First-principles data

[DFT (LDA)] 2H-MoTe2 (P63/mmc), sheet, 1 layer: electron affinity = 3.91 eV; vs measured: MoTe2 (P63/mmc): electron affinity 4.14 eV (film, 5.6 nm, UPS valence edge combined with the Tauc gap)
[DFT-r2SCAN] MgBe2As2 (P-3m1), (11-20) surface, 3.8 Å film: calculated smallest direct gap = 2.243 eV
[DFT-r2SCAN] Nb2WMoS8 (P-6m2), Br substituting for S (site 1 of 4), 1 in 24 (remark: doubtful: it includes the strain energy of another functional's geometry): substitution energy = -0.31 eV
[DFT (LDA)] MnBi2Te4 (R-3m, no. 166), two-dimensional crystal, 1 ML: ionization energy = 4.85 eV
[DFT (LDA)] wurtzite aluminium arsenide, (10-10) face, slab thickness = 6.9 Å: surface energy = 0.78 J/m²
[DFT-r2SCAN] GeSi5N8 (I-4, no. 82), substitutional aluminum on the silicon site (Al_Si) (site 2 of 2), x_Al = 10%: net spin moment of the cell = 1 μB, largest spin moment on one atom = 0.066 μB
[DFT-r2SCAN] InGaSb2 (Cm, no. 8), neutral antimony monovacancy (V_Sb) (next to 4 In and 2 Sb), 32-atom simulation cell, with respect to the elemental phases (remark: doubtful: it includes the strain energy of another functional's geometry): formation energy = 0.54 eV
[HSE06@PBE] In3Al2P5 (Imm2, no. 44): calculated band gap = 1.89 eV; vs measured: In3Al2P5 (alloy, P63mc): band gap 2.23 eV (nanostructure, 300 K, photoluminescence)
[DFT (LDA)] β-gallium sesquioxide (C2/m, no. 12), substitutional germanium on the gallium site (Ge_Ga) (4-fold site), x_Ge = 8.33%: calculated widest gap near the Fermi level = 1.500 eV, calculated gap between filled and empty levels = 0.000 eV; vs measured: undoped Ga2O3 (beta, monoclinic, C2/m): band gap 4.6 eV (powder, 300 K, diffuse reflectance)
[DFT-PBE] SnSiC2 (P3m1, no. 156): static dielectric constant = 12.2
[DFT (LDA)] 2H-stannic sulfide, substitutional antimony on the tin site (Sb_Sn), (0001)-oriented, in-plane biaxial strain of -2.4%, 1 of 9 sites doped (remark: doubtful): net spin moment of the cell = 0.004 μB, largest spin moment on one atom = 0.000 μB
[PBE+D3(BJ)] CdI2-type magnesium dibromide (P-3m1, no. 164), two-dimensional crystal, 2 monolayers: ionization energy = 7.32 eV
[PBE+D3(BJ)] MoWS4 (Cm, no. 8), two-dimensional crystal, 1 ML: mean distance to the nearest neighbour = 2.405 Å, height between the outermost atoms = 3.143 Å, lattice constant a = 3.156 Å, lattice constant b = 5.468 Å
[DFT-PBEsol] Ge2Si3 (P-1, no. 2): lattice constant a = 3.911 Å, lattice constant b = 5.531 Å, lattice constant c = 10.34 Å
[DFT-PBE] α-cristobalite silicon(IV) oxide (P41212, no. 92): calculated smallest direct gap = 6.716 eV; vs measured: SiO2 (P42/mnm): optical gap 8.75 eV (single crystal, 290 K, optical absorption threshold)
[DFT-r2SCAN] ScTaGe4 (F222, no. 22), (110) face, slab thickness = 8.8 Å: work function = 4.21 eV
[DFT-PBE] lanthanum yttriate (P3m1, no. 156), (11-20) face, slab thickness = 5.7 Å: mean distance to the nearest neighbour = 2.198 Å, distance between the film's outermost nuclei = 4.379 Å, shortest distance between two atoms = 2.078 Å
[PBEsol+D3] B2 rubidium chloride: volume = 28.8 Å³ per atom; vs measured: RbCl (Fm-3m): volume 35.63 Å³/atom (diffraction)
[Stillinger-Weber (force field)] Cd8S4TeSe3 (P3m1, no. 156): bulk modulus = 56 GPa
[DFT-PBEsol] In4AlP2As3 (C2, no. 5): bulk modulus = 64 GPa
[DFT-PBEsol] Ti4NbN5 (R-3m, no. 166), neutral niobium antisite on the titanium site (Nb_Ti) (site 2 of 2), simulation box of 40 atoms: density of states within about 0.4 eV of the Fermi level = 0.407 states/eV per atom
[DFT (LDA)] W2MoSi6 (Immm), (001) surface, 4.8 Å film: density of states within about 0.2 eV of the Fermi level = 0.888 states/eV per atom
[PET-OMAD-S (machine-learned potential)] Hf6ZrInN8 (Fm-3m, no. 225): shear modulus (Hill average) = 141.2 GPa, Young's modulus (Hill average) = 358.0 GPa, highest zone-centre vibration of the computed cell = 565.5 cm⁻¹, energy of mixing from Hf3ZrN4 and Hf3InN4 in the Pm-3m structure = 14.83 meV/atom, Poisson's ratio (Hill average) = 0.268, longitudinal speed of sound in a polycrystal = 5.980 km/s
[DFT (LDA)] MgCd2PAs (P3m1, no. 156), neutral cadmium monovacancy (V_Cd) (next to 3 As, 3 Cd and 1 P), simulation box of 30 atoms (remark: doubtful): net spin moment of the cell = 0.000 μB